Calculations on the (112) surface of CaAg6Ga2 (P4/mmm) with r2SCAN (remark: on (112), next to Ca and Ga) yield an EFS(NH3 dissociation, adjacent fragments, r²SCAN) of -0.92 eV.
With r2SCAN+rVV10, we obtain for AuIn24As7Se48 (P1) a shear modulus G of 10 GPa and a modulus of elasticity in tension of 26 GPa.
With r2SCAN, we obtain for CaLaIr4Ga4 (P4/mmm) a total magnetic moment per atom of 0.00 Bohr magnetons per atom.
Calculations on Ge3Te2Se (P3m1) with the study of doping limits (r2SCAN+rVV10, against HSE06's band edges) yield an n-type doping limit below the conduction band minimum of 0.67 eV, a p-type Fermi level limit above Ev of -0.48 eV and a doping limit (lesser of n-type and p-type) of -0.48 eV.
Measurements on Ba2NiWO6 (Fm-3m) find a band gap of 3.2 eV (powder, UV-visible diffuse reflectance). Calculations on Ba2NiWO6 (Fm-3m) with HSE06 yield a calculated energy band gap of 4.49 eV.
Calculations on Fe3Pd4 (I4/mmm) with r2SCAN yield a density of 10.05 g cm⁻³, a formation energy with respect to competing phases of 10 meV per atom, a cohesive energy of 4.47 eV atom⁻¹ and a DOS at EF of 0.62 per eV per atom.
Calculations on the (11-20) surface of CuPt-ordered GaAlAs2 (R3m) with the study of adsorption in HSE06 (starting from r2SCAN's structures) yield an energy of adsorption of CO from the Heyd–Scuseria–Ernzerhof (HSE06) functional of -0.50 eV, an energy of adsorption of NH3 from the Heyd–Scuseria–Ernzerhof (HSE06) functional of -1.51 eV and a ΔEad(CO) − ΔEad(NH3) from hybrid DFT (HSE06) of 1.01 eV.
Calculations on PbCd24Be7O32 (Cm) with HSE06 yield a ΔEf of -1.35 eV atom⁻¹.
Calculations on AgHg2GaS4 (I-42m) with HSE06 yield a calculated minimum direct band gap of 1.19 eV and a calculated fundamental gap including spin–orbit effects of 1.18 eV.
With r2SCAN, we obtain for Zr5Bi (P-62m) a bulk modulus B of 99 GPa.
With r2SCAN, we obtain for interstitial Fe (Fe_i) in Pt13B2 (P-1) (remark: with the framework broken) a Fe–host binding energy for a single guest atom of -1.28 eV.
When MnFe2O4 (Fd-3m) is measured, the refractive index is 2.3 (jacobsite, at 589 nm). With r2SCAN+U with independent particles and HSE06's gap, at long wavelengths, we obtain for jacobsite (manganese ferrite) (gap: HSE06, wavelength: 589, thickness: 500) an index of refraction n(λ → ∞) at the independent-particle level of 2.31 and a long-wavelength birefringence in the independent-particle approximation of 0.000.
With r2SCAN, we obtain for the Gd3HgC (100) surface (Pm-3m) a ΔE_ads of undissociated NH3 at the r²SCAN level of -0.69 eV.
With r2SCAN+rVV10, we obtain for double perovskite calcium orthotellurate a V/N of 12.8 Å^3/atom.
Calculations on interstitial H in AsS (Pbcn) with the study of a defect (r2SCAN+rVV10, against HSE06's band edges) yield an E_f(defect) at EF = (EV + EC)/2 for the most favorable chemical potentials of 1.27 eV.
Calculations on In3Se4 (P-3m1) with vdW-DF3-opt2 yield a density of 5.36 g cm⁻³, a formation energy with respect to competing phases of 69 meV per atom and a DOS at EF of 0.50 per eV per atom.
Calculations on Ag16Al9B7S32 (I-4) (spin polarisation off) with B3LYP yield a density of 4.01 g cm⁻³.
Calculations on Ba3MgSb2O9 (P6_3/mmc) with DD-r2SCANH with spin-orbit coupling yield a DD-r²SCANH direct–fundamental gap difference Eg,dir − Eg of 0.00 eV.
With r2SCAN, we obtain for Al8Hf24N15 (P3m1) (spin polarisation off) a density of 11.42 g cm⁻³, a cohesive energy of 6.75 eV atom⁻¹ and a DOS at EF of 0.268 per eV per atom.
With r2SCAN, we obtain for LaAuAs2 (Fmm2) a V/N of 22.6 Å^3/atom.
With r2SCAN+rVV10, we obtain for Ba6Pt3Bi (P21/m) a V/N of 38.0 Å^3/atom.
Calculations on the PdIrO4 (10-2) surface (P2/m) with r2SCAN yield a work function of 6.22 eV.
With r2SCAN, for its lowest face, we obtain for Ca2Fe2O7 (Fd-3m) a γs of 0.91 J m⁻² and a work function of 5.91 eV.
Calculations on a dilute Sc dopant in ZrTi2C2 (R-3m) with r2SCAN yield an enthalpy of solution of Sc of 0.05 eV, a Sc dissolution enthalpy under solute-saturated conditions of 0.05 eV and a ΔV_rel(Sc) of 4.8 Å3.
Calculations on Nb2Te2S (P2_1/m) with r2SCAN yield a ΔEf of -0.74 eV atom⁻¹.
Calculations on Rb2Cu2ZrS4 (P4_2/mcm) with r2SCAN+rVV10 yield a density of 4.01 g cm⁻³, a formation energy with respect to competing phases of 56 meV per atom and a cohesive energy of 4.38 eV atom⁻¹.
When Ni2TiSn (Fm-3m) is measured, the volume is 14.11 Å³/atom (diffraction). Calculations on full-Heusler Ni2TiSn with r2SCAN yield a V/N of 13.9 Å^3/atom.
With the study of doping limits (r2SCAN+rVV10, against HSE06's band edges), we obtain for Ba5Ga4Se10 (Fmm2) an n-type doping limit below the conduction band minimum of 0.91 eV and a p-type Fermi level limit above Ev of 0.75 eV.
With the study of a defect (r2SCAN, against HSE06's band edges, with one trapped carrier's self-interaction removed), we obtain for substitutional Ti on the Zr site (TiZr) in Ruddlesden-Popper Ba2ZrO4 an E_f(defect) at EF = (EV + EC)/2 for the most favorable chemical potentials of 0.33 eV.
With HSE06 with spin-orbit coupling where it matters, at 300 K, we obtain for Sc2TeSe2 (Immm) a HSE06 hole DOS mass of 0.30 m_e.
With r2SCAN, we obtain for the Pd5B (010) surface (P2_1/c) a ΔE_ads of undissociated H2O at the r²SCAN level of -0.54 eV.
With r2SCAN+rVV10, we obtain for ordered BiSbTe1.5Se1.5 (R3m) a bulk modulus B of 32 GPa.